Computed values

With r²SCAN+rVV10, we obtain for ordered W0.5Mo0.5Al (110) (space group P4mm, no. 99) (t_film = 9.1 Å) (remark: doubtful: it includes the strain energy of another functional's geometry) a surface formation energy of 2.3 J/m2. With MACE-MPA-0 (machine-learned potential), we obtain for neutral antisite Ga on the Sb sublattice in In2GaPSb2 (space group I-4m2, no. 119) (supercell size: 30 atoms, reference: pure elements) a formation enthalpy of 0.6 eV. Calculations on a neutral Bi interstitial in Y4Bi3 (space group I-43d) (28-atom cell, Y-rich) with LDA (remark: doubtful: it includes the strain energy of another functional's geometry) yield a formation enthalpy of 4.2 eV. Calculations on a neutral vacant Hf site (site 1 of 2) in Hf2Sn2S7Se (space group P3m1, no. 156) (36 atoms per supercell) with HSE06+D3(BJ) yield a calculated width of the largest electronic gap close to EF of 1.486 eV and a calculated energy gap between occupied and unoccupied states of 1.486 eV. Calculations on GaBN2 (space group Amm2, no. 38) with r²SCAN+rVV10 yield an electron band mass of 0.55 m_e. Calculations on a Sb-on-Sn substitution in NbMoSn4 (space group I4/mcm, no. 140) (1 out of 16) with r²SCAN+SOC yield a mean density of states in a window of roughly ±0.4 eV centred on EF of 0.552 states/eV per atom. With PBEsol, we obtain for Al substituting for Fe in MnFeSi (space group P-62m) (16.7% Al) a mean density of states in a window of roughly ±0.4 eV centred on EF of 0.636 states/eV per atom, a spin polarization near the Fermi level of -10.04 %, a net spin magnetic moment per cell of 23.57 μ_B and a largest on-site spin moment of 2.714 μ_B. Calculations on Sb substituting for As (site 5 of 5) in In5Al3P3As5 (space group Pm) (1 in 10) with TM (remark: doubtful: it includes the strain energy of another functional's geometry) yield a ΔE_sub of 0.7 eV. With LDA, we obtain for a Ga-on-Al substitution (site 4 of 4) in CaMg3Al8 (space group P3m1, no. 156) (1 out of 24) a mean density of states in a window of roughly ±0.4 eV centred on EF of 0.425 states/eV per atom. Calculations on Sc3RhNi2Sn3 (10-10) (space group P-62m, no. 189) (t_film = 6.3 Å) with BEEF-vdW yield a calculated band gap of 0.0 eV. With HSE06, we obtain for a Cu-on-Pd substitution (site 2 of 2) in palladium pyrophosphate (space group C2/c, no. 15) (1 out of 8) a calculated width of the largest electronic gap close to EF of 2.843 eV, a calculated energy gap between occupied and unoccupied states of 2.843 eV, a net spin magnetic moment per cell of 1 μ_B and a largest on-site spin moment of 0.803 μ_B. Calculations on a Pt-on-Y substitution (site 2 of 4) in Ba3Y4O9 (space group R3, no. 146) (1 out of 8) with PBEsol yield a net spin magnetic moment per cell of 1 μ_B and a largest on-site spin moment of 0.402 μ_B. With MACE-MPA-0 (machine-learned potential), we obtain for Ca3MgSO3 (space group Amm2, no. 38) an atomic volume of 15 Å3/atom. With MACE-MPA-0 (machine-learned potential), we obtain for Ni3Ag3Sn2 (11-20) (space group R-3m, no. 166) (t_film = 6.5 Å) a surface formation energy of 0.9 J/m2. With r²SCAN, we obtain for MgZn2Se2Te (space group Cm, no. 8) a median optical excitation energy of 5.662 eV. With PBEsol, we obtain for a neutral C interstitial defect in HfZrCoSi2 (space group C2/m, no. 12) (supercell size: 30 atoms, reference: pure elements) a formation enthalpy of 0.8 eV. Calculations on AuNiBi2 (10-10) (space group P-3m1, no. 164) (t_film = 15.0 Å) with HSE06 yield a calculated band gap of 0.0 eV. With EAM (force field), we obtain for MgPd5Ag4 (110) (space group P4/mmm, no. 123) (t_film = 4.5 Å) a surface formation energy of 1.0 J/m2. Calculations on BeCd3S2Te2 (11-20) (space group R3m, no. 160) (t_film = 4.2 Å) with PBEsol yield a calculated minimum direct energy gap of 2.292 eV. Calculations on an Ir-on-Co substitution in fluorite-type cobalt disilicide (1 out of 8) with LDA yield a mean density of states in a window of roughly ±0.4 eV centred on EF of 0.358 states/eV per atom. With PBEsol, we obtain for a Zr-on-Cu substitution in 2H β-CuCNS (1 out of 8) a calculated width of the largest electronic gap close to EF of 0.907 eV and a calculated energy gap between occupied and unoccupied states of 0.166 eV. Measurements on undoped CuCNS (P63mc) find a band gap of 3.6 eV. Calculations on the (110) surface of VWMoRu (space group F-43m) (10.8 Å film) with r²SCAN+SOC yield a calculated band gap of 0.0 eV. With r²SCAN, we obtain for TaMo3W4B4 (space group Amm2, no. 38) an average distance from Mo to its 15 nearest neighbors of 2.781 Å. Calculations on a N-on-C substitution in LuB2C (space group Pbam, no. 55) (1 out of 8) with PBEsol yield a mean density of states in a window of roughly ±0.4 eV centred on EF of 0.189 states/eV per atom. With PBEsol, we obtain for Hf2CrSi2 (100) (space group P4/mbm, no. 127) (t_film = 9.6 Å) a mean density of states in a window of roughly ±0.2 eV centred on EF of 0.617 states/eV per atom, a spin polarization near the Fermi level of -26.56 % and a largest on-site spin moment of 2.131 μ_B. Calculations on CsCl-type cesium hydride (110) (space group Pm-3m, no. 221) (t_film = 15.8 Å) with HSE06 (remark: doubtful: the cell, or its vacuum, may be too small for this result) yield an electron affinity χ of 0.6 eV. With HSE06, we obtain for the (110) surface of Zr5Mo (space group P4/mmm) (9.3 Å film) an E_vac − EF of 4.0 eV. Calculations on a Sn-on-In substitution (site 2 of 2) in Y9In3N2 (space group P-3m1, no. 164) (1 out of 6) with r²SCAN yield a ΔE_sub of -0.3 eV. Calculations on a two-dimensional structure of MnTe2S6 (space group C2/m, no. 12) (1 monolayer) with HSEsol yield a calculated band gap of 0.2 eV. Calculations on CaZnO2 (space group Pnma, no. 62) with HISS yield a calculated band gap of 4.7 eV. With HSE06, we obtain for Ga substituting for Al (next to 8 Al, 3 Mo and 1 W) in WMo2Al8 (space group C2/m) (1 in 24) a mean density of states in a window of roughly ±0.4 eV centred on EF of 0.100 states/eV per atom. Calculations on YCuBC (space group P4/nmm, no. 129) with LDA yield a lowest Γ-point phonon frequency excluding acoustic modes (imaginary reported as negative) of 125.5 1/cm.